Calculated properties

According to r²SCAN, Rb2SrTa2O7 (No. 139) has a ΔHf of -3.0 eV atom⁻¹.

According to r2SCAN+U, Na3FeO4 (No. 121) has a V/N of 15 Å^3/atom.

According to r²SCAN, Na4Bi2HgO8 (P2) has a V/N of 14 Å^3/atom.

At the r2SCAN+U level, FePO4 (No. 220) shows a crystallographic density Dx of 2.52 g/cc and an energy relative to competing phases of 35 meV/atom. Measurements on FePO4 (α, trigonal, P3121) find a density of 3.05 g/cm³ (298 K, average of several determinations, X-ray crystal structure).

According to GGA-PBE, NaBe4P3 (R-3m) has a V/N of 14 Å^3/atom.

At the r2SCAN+rVV10 level, LaAlSiTe (P-3m1) shows a crystallographic density Dx of 4.67 g/cc, an atomisation energy per atom of 4.60 eV atom⁻¹ and a density of states at the Fermi level of 0.22 per eV per atom.

According to r²SCAN, CoPt2Zn (No. 139) has a V/N of 14 Å^3/atom.

According to GGA-PBE, Sc3Si (No. 221) has a ΔHf of -0.4 eV atom⁻¹.

According to r2SCAN+rVV10, La5Sn3 (No. 193) has a crystallographic density Dx of 6.37 g/cc, an energy relative to competing phases of -2 meV/atom, an atomisation energy per atom of 4.78 eV atom⁻¹ and a density of states at the Fermi level of 0.56 per eV per atom.

At the r2SCANh level, Sr5Ta4O15 (No. 165) shows a calculated smallest direct gap of 4.83 eV, a calculated E_gap with SO coupling of 4.70 eV, a crystallographic density Dx of 7.31 g/cc and an energy relative to competing phases of -14 meV/atom. Experimentally, Sr5Ta4O15 (P-3m1) has a band gap of 4.75 eV (powder) and a band gap of 4.51 eV (powder, optical absorption).

At the r2SCAN+rVV10 level, Cs2PbSnTe4 (I-42m) shows a bulk modulus K of 17 GPa.

At the r²SCAN level, fluorite-type UN2 shows a negative of the reaction energy with ice of 0.97 eV per molecule.